First-principles data

| Crystal | Symmetry | Functional | Volume per atom [Å³/atom] | measured |
|---|---|---|---|---|
| Hf4Zr3Ti | Pmn21 | DFT-r2SCAN | 22.2 | - |
| zircon-type dysprosium orthoarsenate | - | MACE-MPA-0 (machine-learned potential) | 13.6 | volume = 13.10 Å³/atom (diffraction) |
| wolframite-type gallium orthoniobate | - | DFT-r2SCAN | 10.6 | GaNbO4 (C2): volume = 12.59 Å³/atom (diffraction) |
| LaY3HfZr3O14 | R-3m | SevenNet-0 (machine-learned potential) | 13.8 | - |
| AgZnGaSe3 | P1 | DFT-HSE06 | 24.5 | - |
| MnAsSe | P21/c | PET-OMat-S (machine-learned potential) | 16.8 | - |
| B82-Zr2Al | P63/mmc | DFT (LDA) | 19.4 | - |
| ZrCu3 | P63/mmc | DFT-PBEsol | 14.2 | - |